[r²SCAN] PdHgCd2 (space group I4/mmm): density = 11.70 g/cm³, energy above competing phases = 69 meV/atom, cohesive energy = 1.86 eV/atom, states at Fermi level = 0.30 per eV per atom
[r2SCAN+rVV10] bismuth selenide (Bi₂Se₃) (space group C2/m): energy of formation = -0.42 eV per atom [experiment: Bi2Se3 (R-3m): formation enthalpy = -139.6 kJ/mol, or -0.2894 eV/atom (powder, 298 K, EMF of concentration cells)]
[r²SCAN] olivine-type GeHoNaO₄: energy of formation = -2.71 eV per atom
[the static χ⁽²⁾, static, by perturbation theory] kalicinite (potassium bicarbonate): largest static d for like polarisations = 0.00 pm/V, powder-averaged static d = 0.00 pm/V
[r²SCAN] GdH₄Ir₂Sc (space group Amm2) (remark: the magnetic order is undecided): net moment = 0.00 μB per atom
[r²SCAN] MgZn(SeCN)4 (space group P-1): electronic permittivity = 3.54, lowest optical vibration at Γ = -42 cm⁻¹, highest vibration at Γ, with the longitudinal shift = 2202 cm⁻¹
[PBEsol] LaCuAl4Ge2 (space group P4/mmm): density = 5.12 g/cm³, states at Fermi level = 0.31 per eV per atom
[HSE06] ordered CsBr₂.₅Cl₀.₅ (space group P2₁/m): theoretical least direct gap = 3.45 eV
[r2SCAN, Reuss's bound at 300 K] half-Heusler CoSbZr (space group F4̄3m): Reuss bulk modulus at 300 K by r2SCAN = 142 GPa [experiment: bulk modulus = 135 GPa]
[r²SCAN] Tl2PbSb (space group P4/nmm): energy above competing phases = 62 meV/atom, states at Fermi level = 0.43 per eV per atom
[r²SCAN] Ca3Ir4Si4 (space group I-43m): net moment = 0.00 μB per atom
[r²SCAN] AgFeSe₂ (space group P4̄m2): volume = 24.0 Å³ per atom